Compound	Symmetry	Case	Functional	Remark	Result	measured
B11 CuTi(001) surface	-	17.8-Å-thick slab	DFT-PBE	-	N(E) within ~0.2 eV of E_F 0.977 states/eV per atom	-
AsIn₃P₂(100) surface	I4̄m2	8.5-Å-thick slab	MACE-MPA-0 (machine-learned potential)	-	specific surface energy 0.52 J m-2	-
rock-salt BaTe(110) surface	-	19.7-Å-thick slab	DFT-PBE	-	EA 1.81 eV	BaTe (cubic, Fm-3m): electron affinity = 1.43 eV (298 K)
ordered LiTa₀.₅Nb₀.₅O₃	R3	point defect Mo_Nb, 1 out of 4	DFT-PBEsol	doubtful	largest local magnetic moment (spin contribution) 0.411 μ_B	-
S₄Ta₂Zn	P3̄m1	2D sheet, number of layers: 2	DFT (LDA)	doubtful	E_vac − E_F 5.58 eV	-
ordered ZrSi₀.₅Ge₀.₅	Pmn2₁	-	optB88-vdW	doubtful: it includes the strain energy of another functional's geometry	formation energy from the elements -0.77 eV per atom	-
AlGaO₃(100) surface	Pmn2₁	9.2-Å-thick slab	DFT-PBE	doubtful: it includes the strain energy of another functional's geometry	specific surface energy 0.87 J m-2	-
ClKO₃ phase II(112̄0) surface	-	17.1-Å-thick slab	DFT (LDA)	-	ionization energy 6.47 eV	-
ordered Ta₀.₈Nb₀.₂C	R3̄m	neutral point defect Va_C (site 1 of 3), 40-atom simulation cell, with respect to the elemental phases	DFT-r2SCAN	doubtful: it includes the strain energy of another functional's geometry	formation energy 0.44 eV	-
LiMgPdSn-type CoFeSiV(110) surface	-	8.0-Å-thick slab	DFT-PBE	doubtful	N(E) within ~0.2 eV of E_F 0.775 states/eV per atom; spin polarization near the Fermi level 41.20 %; largest local magnetic moment (spin contribution) 0.839 μ_B	-
MgO₃Zn₂	P3m1	neutral point defect Va_Zn (site 4 of 4), 36-atom simulation cell, with respect to the elemental phases	SevenNet-l3i5 (machine-learned potential)	-	formation energy 5.18 eV	-
rhombohedral GeTe	-	neutral point defect Te_Ge, +1.6% biaxial strain in the (0001) plane, 32-atom supercell	vdW-DF	doubtful	total magnetization of the cell 0.145 μ_B; largest local magnetic moment (spin contribution) 0.042 μ_B	-
ordered Sc₀.₅In₀.₅N(112̄0) surface	R3̄m	4.9-Å-thick slab	DFT-PBE	-	⟨d_NN⟩ 2.204 Å; slab thickness d between the centres of the outermost atoms 3.353 Å; smallest interatomic separation 2.096 Å	-
Cd3HgZn2S6	Cm	In substituting for Cd (site 2 of 3), 1 in 9	DFT-r2SCAN	-	a 15.01 Å; b 4.030 Å; cell parameter along the c axis 9.766 Å; mean dopant–neighbour distance over the 4 closest atoms 2.491 Å; volume change per atom 0.998 %	-
ordered In₀.₂₅Ga₀.₇₅Se₀.₇₅S₀.₂₅	P3m1	-	DFT-HSE06	-	calculated max. energy gap near E_F 1.617 eV; calculated highest occupied to lowest unoccupied eigenvalue gap 1.617 eV	-
ordered W₀.₅Mo₀.₅Te₂	P3̄m1	neutral point defect Moᵢ, 36-atom simulation cell	rev-vdW-DF2	-	maximum host-atom displacement 2.102 Å	-
Se₄SnZr	P3̄m1	neutral point defect Va_Se (next to 3 Sn), 24-atom simulation cell, with respect to the elemental phases	PBE+D3(BJ)	-	formation energy 1.40 eV	-
AlBNP	P-6m2	O substituting for N, 1 in 12	r2SCAN+rVV10	doubtful: it includes the strain energy of another functional's geometry	ΔE_sub -3.31 eV	-
H₂Lu	I4/mmm	with -2% equibiaxial strain applied parallel to (001)	DFT-PBEsol	-	N(E) within ~0.4 eV of E_F 0.190 states/eV per atom	-
rock-salt ZrN	Fm-3m	(001) surface, 13.8 Å film	DFT (LDA)	-	N(E) within ~0.2 eV of E_F 0.294 states/eV per atom	-
PbBr2	-	sheet	r2SCAN+rVV10	-	EA 4.06 eV	-
CaGe₂Zn₂(100) surface	P4/nmm	6.3-Å-thick slab	DFT (LDA)	-	E_vac − E_F 4.40 eV	-
ferrite (Fe)	-	(001) face, 18.5-Å-thick slab	DFT-PBE	-	E_vac − E_F 3.89 eV	work function = 4.4 eV ((001) face, approximate value)
CoCu₃(001) surface	Cmcm	7.0-Å-thick slab	DFT-r2SCAN	-	N(E) within ~0.2 eV of E_F 0.506 states/eV per atom; spin polarization near the Fermi level -38.85 %; largest local magnetic moment (spin contribution) 1.966 μ_B	-
NiTe	R3̄m	2D sheet, 1-layer-thick film	PET-OMat-S (machine-learned potential)	doubtful: it includes the strain energy of another functional's geometry	formation energy from the elements -0.15 eV per atom	-
B1 ClLi(110) surface	-	3.6-Å-thick slab	PBE+D3(BJ)	-	calculated smallest valence-to-conduction band gap at the same k-point 5.197 eV	bulk ClLi (NaCl structure, Fm-3m): band gap = 9.4 eV
GeNiRuSi	Pm	-	DFT-r2SCAN	-	formation energy from the elements -0.44 eV per atom	-
AuBe5-type Cu₅Lu	-	point defect Zn_Cu (6-fold site), 1 out of 20	DFT-PBEsol	-	N(E) within ~0.4 eV of E_F 0.466 states/eV per atom	-
C40 VSi2	P6422	-	MACE-MPA-0 (machine-learned potential)	-	V/N 12.6 Å^3/atom	volume = 12.82 Å³/atom (diffraction)
AlN	-	sheet	WC	-	ionization energy 5.40 eV	-
Sn4C3Ge	R3m	(11-20) surface, 7.5 Å film	DFT-r2SCAN	-	ionization energy 4.72 eV	-
NiPdSi₂(001) surface	P2₁/m	17.5-Å-thick slab	rev-vdW-DF2	doubtful: the k-mesh, or the interpolation on it, may be too coarse	N(E) within ~0.2 eV of E_F 0.368 states/eV per atom	-